First-principles data

hybrid DFT (HSE06) predicts that the (100) surface of InCrO3 (Pnma) (5.4 Å film) (remark: not the ground state) has a theoretical band gap E_g of 1.78 eV.
hybrid DFT (HSE06) predicts that a (11-20)-oriented ScIn3GaN5 surface (#160) (3.4 Å thick) has a theoretical band gap E_g of 2.18 eV.
BEEF-vdW predicts that a (10-10)-oriented film of MgNi2In (slab thickness of about 11 Å, indexed in the ordered cell, In atoms nearest the surface replaced with Tl) has a theoretical band gap E_g of 0.00 eV.
HSE12s predicts that a (010)-oriented film of Ca2VO4 (slab thickness of about 14 Å, indexed in the ordered cell, Ca atoms nearest the surface replaced with Sr) has a theoretical band gap E_g of 3.28 eV.
HSE12 gives CaPt2AlSi (P4/nmm) a theoretical band gap E_g of 0.00 eV.
r²SCAN+rVV10 gives Cu2MoSe4 (#111) a theoretical band gap E_g of 0.83 eV.
DFT (r2SCAN) predicts that Hf2ZrTiSe8 (#10) has a theoretical band gap E_g of 0.30 eV.
r²SCANh predicts that Ba2UMnS4O2 (#139) (remark: doubtful) has a theoretical band gap E_g of 1.33 eV.
DFT (r2SCAN) gives a (11-20)-oriented Cd2HgSe2Te surface (#156) (6.6 Å thick) a theoretical band gap E_g of 1.54 eV.
HISS gives a (100)-oriented CoPdNi surface (#12) (21.3 Å thick) a theoretical band gap E_g of 0.00 eV.
hybrid DFT (HSE06) gives a (001)-oriented TlFeBr3 surface (#62) (7.5 Å thick) a theoretical band gap E_g of 3.62 eV.
DFT-PBEsol predicts that a (010)-oriented ordered Sn0.5Ge0.25Si0.25 surface (#40) (H-capped slab of thickness 12.1 Å) (remark: doubtful: the gap is so narrow that the bands may be crossed or inverted) has a theoretical band gap E_g of 0.05 eV.
hybrid DFT (HSE06) predicts that a (010)-oriented SrAu2SnS4 surface (#23) (15.2 Å thick) has a theoretical band gap E_g of 2.14 eV.
HISS predicts that a (100)-oriented ordered Mg0.5Cd0.5S surface (#115) (18.3 Å thick) has a theoretical band gap E_g of 3.54 eV.
hybrid DFT (HSE06) predicts that a (110)-oriented Zr2Pt2GaBi surface (#122) (8.9 Å thick) has a theoretical band gap E_g of 0.16 eV.
DFT (r2SCAN) gives a (110)-oriented Ti4Al5 surface (#139) (18.3 Å thick) a theoretical band gap E_g of 0.00 eV.
HSEsol gives CrPd4Au4 (I4/mmm) (remark: not the ground state) a theoretical band gap E_g of 0.00 eV.
DFT (r2SCAN) predicts that a (110)-oriented Hf2ZnIn surface (#123) (4.3 Å thick) has a theoretical band gap E_g of 0.00 eV.
DFT (r2SCAN) predicts that a (010) film of ScAsTe (about 8 Å thick (on the ordered crystal's own axes), with P for the outermost As) has a theoretical band gap E_g of 0.63 eV.
DFT (r2SCAN) predicts that Ni3In (#221) has a theoretical band gap E_g of 0.00 eV. Measurements on Ni3In (P63/mmc) find a band gap of 0 eV (a metal, no gap).
DFT-PBEsol predicts that a (10-11)-oriented Mn2Te3 surface (#193) (4.0 Å thick) has a theoretical band gap E_g of 0.00 eV.
DFT-PBEsol predicts that a (010)-oriented Sr2Au3Ag surface (#8) (9.4 Å thick) has a theoretical band gap E_g of 0.00 eV.
DFT-PBEsol gives a (110)-oriented Zr4AuAg surface (#123) (4.6 Å thick) a theoretical band gap E_g of 0.00 eV.
hybrid DFT (HSE06) gives a (110)-oriented Ga2NP surface (#26) (6.1 Å thick) a theoretical band gap E_g of 2.67 eV.
GAM gives a two-dimensional structure of ordered HfS1.5Se0.5 (#6) (2L) a theoretical band gap E_g of 1.00 eV.
HISS predicts that a (100)-oriented GaAl2N3 surface (#119) (7.8 Å thick) has a theoretical band gap E_g of 3.98 eV. When GaAl2N3 (alloy, P63mc) is measured, the band gap is 4.87 eV (film, optical transmittance and reflectance).
hybrid DFT (HSE06) predicts that InGa5Sb3Bi3 (#25) has a theoretical band gap E_g of 0.00 eV.
r²SCAN+D4 predicts that Cu2ZnCdGa2S6 (#1) has a theoretical band gap E_g of 0.87 eV.
PBEsol+D3 predicts that Cs2SrMgBi2 (#115) has a theoretical band gap E_g of 0.53 eV.
optB86b-vdW predicts that a (010)-oriented ordered Sn0.25Si0.25Ge0.5 surface (#26) (H-capped slab of thickness 7.1 Å) has a theoretical band gap E_g of 0.59 eV.
HISS gives RbBi2Br7 (P-1) a theoretical band gap E_g of 4.03 eV.
DFT-PBEsol gives Li4Al2GaBSe8 (#5) (remark: doubtful: it relaxed to a cell whose proportions differ from the given one's by over 8%) a theoretical band gap E_g of 2.46 eV.